DFT results

Task: estimate the r²SCAN+rVV10 result for Ag2 Cl1 Ga1 S2 (Cmc21).
Answer: calculated band-gap energy 1.44 eV

Task: estimate the HSE06 hybrid DFT result for Au1 Li1 O2 (C2/m).
Answer: calculated band-gap energy 2.97 eV

Q: What does r²SCAN+rVV10 give for Ba1 Cd1 Li5 (P4/mmm)?
A: The calculated band-gap energy is 0.00 eV.

Task: estimate the DD-RSH-CAM with spin-orbit coupling result for Hg2 Si1 Te4 (I-4).
Answer: calculated band-gap energy 1.07 eV

Task: estimate the r2SCAN meta-GGA result for CsGaOBr2 (Pbcm).
Answer: calculated band-gap energy 3.94 eV

Task: estimate the DD-r²SCANH with spin-orbit coupling result for Bi1 Ga1 O3 (Cm).
Answer: calculated band-gap energy 3.64 eV

Task: estimate the DD-r²SCANH with spin-orbit coupling result for ilmenite-type ZnGeO3.
Answer: calculated band-gap energy 5.61 eV

Task: estimate the HSE06 hybrid DFT result for Ba1 Hg1 O2 (P-6m2).
Answer: calculated band-gap energy 3.85 eV

Task: estimate the HSE06 hybrid DFT result for F1 N1 Th1 (R-3m).
Answer: calculated band-gap energy 3.27 eV
In the lab, it shows a band gap of 3.0 eV (approximate experimental value).

Task: estimate the HSE06 hybrid DFT result for Be1 N1 O2 P1 (Cc).
Answer: calculated band-gap energy 7.96 eV

Task: estimate the r2SCAN meta-GGA result for Ba3 Ca1 O6 Sr2 (Pmm2).
Answer: calculated band-gap energy 2.46 eV

Q: What does r2SCAN meta-GGA give for K2 Li4 Te5 (Immm)?
A: The calculated band-gap energy is 0.29 eV.

Task: estimate the HSE06+D3 result for Ba2 O1 Se1 (P4/nmm).
Answer: calculated band-gap energy 2.98 eV

Q: What does r²SCAN+rVV10 give for Cl40 K21 Na19 (Imm2)?
A: The calculated band-gap energy is 5.60 eV.

Task: estimate the DD-r²SCANH result for ε-VO(PO4) (Cc).
Answer: calculated band-gap energy 4.13 eV

Task: estimate the PBE0 result for Ag4PbSI4 (P3m1).
Answer: calculated band-gap energy 2.58 eV

Q: What does HSE06 hybrid DFT give for Cl1 Ge1 N1 (Pca21)?
A: The calculated band-gap energy is 4.58 eV.

Task: estimate the r2SCAN meta-GGA result for Al3 Cl1 Ge3 Na4 O12 (P-43n).
Answer: calculated band-gap energy 4.88 eV

Q: What does r2SCAN meta-GGA give for Au1 O4 V1 Zn1 (I-4)?
A: The calculated band-gap energy is 1.41 eV.

Task: estimate the r2SCAN meta-GGA result for Li3 Mg4 Pt2 Sr1 (R-3m).
Answer: calculated band-gap energy 0.00 eV

Task: estimate the r²SCAN+rVV10 result for Ba3SrPtHg3 (R-3m).
Answer: calculated band-gap energy 0.00 eV

Q: What does HSE06 hybrid DFT give for Ag1 La1 O12 Ta4 (Amm2)?
A: The calculated band-gap energy is 3.34 eV.

Task: estimate the r²SCAN+rVV10 result for Al1 Se2 Tl1 (I4/mcm).
Answer: calculated band-gap energy 0.81 eV

Q: What does DFT (PBEsol) give for B1 Pt1 Tc1 (R-3m)?
A: The calculated band-gap energy is 0.00 eV.

Task: estimate the HSE06 hybrid DFT result for Ga1 K1 Te2 (I-42d).
Answer: calculated band-gap energy 2.13 eV

Q: What does DD-RSH-CAM with spin-orbit coupling give for Ag3TeSe3Cl (R3m)?
A: The calculated band-gap energy is 2.23 eV.

Q: What does HSE06 hybrid DFT give for K4 S1 Se1 (I41/amd)?
A: The calculated band-gap energy is 3.13 eV.

Q: What does G0W0 with spin-orbit coupling give for Cl1 I3 O1 Sr3 (P-1)?
A: The calculated band-gap energy is 5.47 eV.

Task: estimate the r²SCAN+rVV10 result for Ca1 H12 Hf1 N6 (P-1).
Answer: calculated band-gap energy 3.15 eV

Q: What does HSE06 hybrid DFT give for Cs1 Cu3 Te2 (C2/m)?
A: The calculated band-gap energy is 1.17 eV.

Task: estimate the HSE06 hybrid DFT result for Ba1 Pt1 Se2 (P4/mbm).
Answer: calculated band-gap energy 1.55 eV

Q: What does HSE06 hybrid DFT give for Br3 K1 Li2 (Cmc21)?
A: The calculated band-gap energy is 5.59 eV.